{"compound": "ZnO", "space_group": "F-43m", "system": "neutral interstitial H atom, 32-atom supercell", "method": "PBE", "largest shift of a host atom [Å]": 0.422}
{"compound": "ordered InSb0.25As0.75", "space_group": "P-43m", "method": "PBE", "formation energy [eV/atom]": -0.19}
{"compound": "KInTe2", "space_group": "I4/mcm", "system": "neutral K antisite on the In site, 32-atom supercell", "method": "PBEsol", "remark": "doubtful", "net spin moment of the cell [μB]": 0.186, "largest spin moment on one atom [μB]": 0.015}
{"compound": "ordered Sc0.6In0.4N", "space_group": "Immm", "method": "PBEsol", "hole mass (harmonic mean over directions) [m_e]": 0.439, "shear modulus (Hill average) [GPa]": 122.0, "Young's modulus (Hill average) [GPa]": 303.9, "Poisson's ratio (Hill average)": 0.246, "longitudinal speed of sound in a polycrystal [km/s]": 7.678}
{"compound": "half-Heusler TiPtSn", "system": "La replacing Ti, sublattice concentration 1/8", "method": "PBEsol", "remark": "doubtful", "net spin moment of the cell [μB]": 0.364, "largest spin moment on one atom [μB]": 0.038}
{"compound": "MgO2", "space_group": "R-3m", "system": "(11-20) surface, d_slab = 7.9 Å", "method": "PBE", "remark": "doubtful: it includes the strain energy of another functional's geometry", "surface energy [J/m2]": 1.42}
{"compound": "CoCu", "space_group": "P-6m2", "system": "(11-20) surface, d_slab = 4.9 Å", "method": "LDA", "work function [eV]": 4.55}
{"compound": "Nb", "space_group": "Im-3m", "system": "(111) surface, 3.8 Å film", "method": "PET-OMat-S (machine-learned potential)", "surface energy [J/m2]": 2.30, "expt.": "Nb (Im-3m): mean surface energy = 2.1 J/m² (high temperature, near melting point)"}
{"compound": "HfTeS2", "space_group": "P21/m", "method": "PBE+D3(BJ)", "lattice constant c [Å]": 9.598, "density [g/cm³]": 7.000, "mean distance to the nearest neighbour [Å]": 2.579, "β of the conventional cell [°]": 102.3, "mean spacing of the layers [Å]": 9.377}
{"compound": "Cd3SSeTe", "space_group": "Imm2", "system": "(100) surface, d_slab = 4.4 Å", "method": "SevenNet-l3i5 (machine-learned potential)", "surface energy [J/m2]": 0.20}
{"compound": "ordered Cd0.5Zn0.5S0.5Se0.5", "space_group": "Cm", "system": "neutral interstitial Zn, 36-atom supercell", "method": "PBE", "largest shift of a host atom [Å]": 0.117}
{"compound": "Ag2CuAl", "space_group": "Cm", "system": "(010) surface, 7.4 Å film", "method": "r2SCAN", "surface energy [J/m2]": 1.31}
{"compound": "ZnF2", "system": "(001) thin film, about 8 Å thick, with mercury in place of the outermost zinc", "method": "HSE06@PBE", "ionization energy [eV]": 8.70}
{"compound": "CoAgAl2", "space_group": "P4/mmm", "system": "Ge replacing Al, with 25% germanium and -2.4% equibiaxial strain parallel to (001) in the ordered crystal's frame", "method": "PBEsol", "density of states within about 0.4 eV of the Fermi level [states/eV per atom]": 0.471, "spin polarisation near the Fermi level [%]": -1.41, "net spin moment of the cell [μB]": 1.102, "largest spin moment on one atom [μB]": 0.529}
{"compound": "ZrTi2N3", "space_group": "P-3m1", "method": "BLYP", "remark": "doubtful: it includes the strain energy of another functional's geometry", "formation energy [eV/atom]": -1.86}
{"compound": "P-AuBr", "system": "2D form, 2L", "method": "PBE+D3", "remark": "doubtful", "hole mass (harmonic mean over directions) [m_e]": 0.551}
{"compound": "wurtzite InSb", "space_group": "P63mc", "method": "PBE", "volume [Å³/atom]": 36.1, "expt.": "InSb (F-43m): volume = 33.98 Å³/atom (diffraction)"}
{"compound": "GeSb2S2Te2", "space_group": "R3m", "system": "sheet, 1 layer", "method": "HSE06", "remark": "doubtful", "ionization energy [eV]": 6.67}
{"compound": "MgZnO2", "space_group": "Pmc21", "system": "(010) surface, 22.4 Å film", "method": "HSE06@PBE", "ionization energy [eV]": 6.51}
{"compound": "Mn3Ir", "space_group": "P63/mmc", "system": "(10-10) surface, d_slab = 4.4 Å", "method": "PBEsol", "remark": "doubtful", "mean distance to the nearest neighbour [Å]": 2.358, "distance between the film's outermost nuclei [Å]": 2.789, "shortest distance between two atoms [Å]": 2.309}
{"compound": "Fe2CoNi", "space_group": "Pmmm", "method": "PET-OMat-S (machine-learned potential)", "remark": "without LO-TO splitting", "highest zone-center phonon frequency [cm-1]": 284}
{"compound": "corundum-type In2S3", "system": "(0001) surface, d_slab = 8.7 Å", "method": "HSE06@PBE", "calculated smallest direct gap [eV]": 2.752, "expt.": "bulk In2S3 (β, I41/amd): smallest direct gap = 2.0 eV (300 K, optical)"}
{"compound": "L21 LuAu2In", "method": "PBEsol", "volume [Å³/atom]": 19.7, "expt.": "volume = 19.84 Å³/atom (diffraction)"}
{"compound": "ordered Mg0.5Zn0.5F2", "space_group": "P-421m", "system": "(100) surface, d_slab = 7.1 Å", "method": "PBE", "electron affinity [eV]": 4.26}